MgYPt2 in P4/mmm
functional: DFT-PBEsol
lattice parameter a: 3.464 angstrom
lattice constant c: 6.049 angstrom
density: 11.52 g cm⁻³
average nearest-neighbor distance: 2.842 angstrom
minimum interatomic distance: 2.803 angstrom

B4PAsSb2 in R3m
functional: vdW-DF2
calculated minimum direct band gap: 1.311 eV

Mn2FeCo in Pmm2
functional: HISS
DOS within ~0.4 eV of E_F: 0.640 states/eV per atom

Zr5TiC6 in P-1
functional: DFT-HSE06
DOS within ~0.4 eV of E_F: 0.107 states/eV per atom

M-YNbO4
functional: DD-r2SCANH
calculated largest eigenvalue gap in the neighborhood of the Fermi level: 6.093 eV
calculated gap between the highest occupied and lowest unoccupied levels: 6.093 eV
expt.: optical gap = 4.4 eV (at an unstated temperature, from Tauc plots of transmittance, on a single crystal)

Sr2SnO4 in Cmce, hydrogen substituting for oxygen (4-fold site), substitution level 1/16
functional: DFT-PBEsol
calculated largest eigenvalue gap in the neighborhood of the Fermi level: 2.797 eV
calculated gap between the highest occupied and lowest unoccupied levels: 0.000 eV
expt.: undoped Sr2SnO4 (Cmce): optical gap = 4.6 eV (roughly, at an unstated temperature, by optical absorption)

ordered Tl2S0.5Se0.5(010) in C2/m, 8.7 Å thin film
functional: vdW-DF2
remark: doubtful: it includes the strain energy of another functional's geometry
specific surface energy: 0.27 J m⁻²

FrPbCO3F in P-6m2, (11-20) surface, 10.8 Å film
functional: DFT-HSE06
remark: doubtful: the cells may differ in a second way, such as a distortion that only some of them made, so their differences needn't come from the stated change
specific surface energy: 0.11 J m⁻²

Ti4SnTe8 in F-43m
functional: DFT (LDA)
calculated bandgap energy: 0.00 eV

La12AlSn3 in P4/mmm, neutral Sn interstitial, 32-atom cell
functional: DFT-r2SCAN
maximum atomic displacement in the host lattice: 1.073 angstrom

wurtzite-stannite Cu2CdSiSe4, tin substituting for silicon, substitution level 1/4
functional: DFT-PBEsol
ΔE_sub: 0.38 eV

Na2TlNbO4 in I-42m, neutral vacant oxygen site, supercell size: 32 atoms
functional: DFT-r2SCAN
median energy of optical excitations: 6.521 eV

YNi3Si3 in I4/mmm, neutral Ni vacancy (5-fold site), 28-atom cell, from the pure elements
functional: DFT (LDA)
remark: doubtful: it includes the strain energy of another functional's geometry
defect formation energy: 2.30 eV

InSb2O4Br in P4/mmm, iodine substituting for bromine, substitution level 1/4
functional: DFT-HSE06
calculated largest eigenvalue gap in the neighborhood of the Fermi level: 1.751 eV
calculated gap between the highest occupied and lowest unoccupied levels: 1.751 eV

Mg3ZnSe4 in P-43m
functional: DFT-HSE06
calculated largest eigenvalue gap in the neighborhood of the Fermi level: 3.174 eV
calculated gap between the highest occupied and lowest unoccupied levels: 3.174 eV

LuTi7Co8 in Fd-3m, far configuration
functional: DFT-PBEsol
remark: doubtful
cell spin magnetic moment: 10.09 Bohr magnetons

ordered W0.5Mo0.5Ge2, slab model of the (110) surface, ca. 9 Å thick, outermost molybdenum exchanged for titanium
functional: DFT-PBEsol
E_vac − E_F: 4.09 eV

V3Al(110) in P4/mmm, 6.5 Å thin film
functional: DFT-PBEsol
E_vac − E_F: 4.76 eV

Sc2CoNiGa10 in P4/mmm, neutral gallium-on-scandium antisite defect, 28-atom supercell, referenced to the pure elements
functional: DFT-PBEsol
defect formation energy: 3.15 eV

ordered Ta7W0.5Mo0.5 in P4/mmm, neutral hydrogen interstitial, supercell size: 32 atoms
functional: DFT-r2SCAN
DOS within ~0.4 eV of E_F: 1.091 states/eV per atom

Zn2SnSiAs4 in P1
functional: PET-OMat-S (machine-learned potential)
volume: 24.4 A^3/atom

kesterite-type Cu2ZnSnS4, sodium substituting for zinc, substitution level 1/4
functional: DFT-r2SCAN
lattice parameter a: 5.418 angstrom
lattice constant c: 11.01 angstrom
mean dopant-site bond length (CN = 4): 2.575 angstrom
change in cell volume per atom: 1.883 %

LaAg3Sb2 in P-3m1, neutral La interstitial, 36-atom cell, from the pure elements
functional: DFT-PBEsol
defect formation energy: 3.50 eV

Fe2Pt9Ag in P4/mmm, neutral Ag vacancy, 48-atom cell
functional: DFT-r2SCAN
DOS within ~0.4 eV of E_F: 0.751 states/eV per atom
spin polarisation in the vicinity of the Fermi level: -8.90 %
maximum spin magnetic moment on a single atom: 3.589 Bohr magnetons